First-principles data

1. 1T-VSe2 in P-3m1, +1.5% shear strain between [1-100] and [11-20]: LDA net magnetic moment μ 0.0 μB per atom
2. PdNi2Sn4 in R-3m: LDA density of electronic states g(E) within roughly 0.2 eV on either side of the Fermi level 0.358 states/eV per atom
3. Ir$_3$Cu in R-3m: WC density of electronic states g(E) within roughly 0.2 eV on either side of the Fermi level 0.788 states/eV per atom, average v$_F$ 5.622 10⁵ m/s
4. Mg$_3$ZnO$_4$ in Pmm2, at 16 GPa: PET-OMat-S (machine-learned potential) cell volume per atom 10 Å³ per atom
5. Hg$_2$Zn$_2$TeS$_3$ in Cm: r2SCAN (remark: without LO-TO splitting) top zone-centre optical mode 300 cm-1
6. Ca3MgO4 in Cmmm: r2SCAN static dielectric constant 18 [experimental value: Ca3MgO4 (alloy, Fm-3m): static permittivity 10 (film, 15 nm, capacitance-voltage)]
7. CaRuRhAs$_2$ in I-4m2: PBEsol in-plane ρλ product 23.38 10⁻¹⁶ Ω m², ρ × λ parallel to the c axis 13.42 10⁻¹⁶ Ω m², ν (Hill average) 0.286, polycrystalline longitudinal elastic wave velocity v$_l$ 4.772 km/s, shear sound speed (polycrystalline) 2.614 km/s, θ$_D$^el 333.4 K
8. Na$_2$SrSnI$_6$ in R3: r2SCAN+D3(BJ) calculated bandgap 3.3 eV
9. BaSrPb in F-43m: TASK conduction-band effective mass 0.77 m0
10. Zr$_2$AlSiGe in Imm2: optPBE-vdW ΔE$_f$ -0.7 eV per atom
11. NbV2C in Cmcm: SevenNet-l3i5 (machine-learned potential) ΔE$_f$ -0.2 eV per atom
12. TaNbN$_2$ in Fmmm: PBEsol cell volume per atom 13 Å³ per atom
13. CdAl$_2$ in Fm-3m: HSE06 density of electronic states g(E) within roughly 0.2 eV on either side of the Fermi level 0.288 states/eV per atom, average v$_F$ 12.21 10⁵ m/s, Hill-averaged shear modulus G$_H$ 6.77 GPa, Young's modulus (Voigt–Reuss–Hill average) 19.53 GPa, elastic stiffness c11 57.63 GPa, elastic stiffness c12 55.61 GPa
14. Cs$_2$Sb$_2$OTe$_3$ in P1: r2SCAN calculated bandgap 1.5 eV
15. ZrSe$_2$ in P6$_3$/mmc: rev-vdW-DF2 density of electronic states g(E) within roughly 0.2 eV on either side of the Fermi level 0.291 states/eV per atom, ΔE relative to R-3m 142.5 meV atom⁻¹
16. Ti6Si2C in P4/mmm: r2SCAN cell volume per atom 15 Å³ per atom
17. RbCdF$_2$Br in P4mm: r2SCAN+D4 static dielectric constant 5
18. Ca$_2$Cu$_2$AsSb in P-6m2, ε$_{biax}$ = +1.2% in the (10-10) plane: HSE06 ΔE vs. the undeformed cell 2.333 meV atom⁻¹, average in-plane stress (tensile positive) 1.388 GPa
19. YGaAl$_2$N$_4$ in Pmm2, uniaxial [010] strain of +3.6%, laterally clamped: r2SCAN softest optical mode frequency at q = 0 (negative if unstable) 132.1 cm-1, one-third of the trace of the high-frequency dielectric tensor 5.477, mean long-wavelength refractive index 2.340
20. In3Sn2GeSb3 in R3: PBEsol bulk modulus K 44 GPa
21. Ba$_2$SrCl$_6$ in P-62m: PBEsol static dielectric constant 10
22. Sc$_3$Sb$_2$Se in Immm, uniaxially strained by -2.4% along [100]: r2SCAN softest optical mode frequency at q = 0 (negative if unstable) 70.23 cm-1
23. MgScCu$_2$ in Fm-3m, ε$_{biax}$ = +2% in the (111) plane: WC density of electronic states g(E) within roughly 0.2 eV on either side of the Fermi level 0.717 states/eV per atom, average v$_F$ 4.745 10⁵ m/s
24. NiAuIn$_4$ in P4/mmm: SevenNet-0 (machine-learned potential) ΔE$_f$ -0.2 eV per atom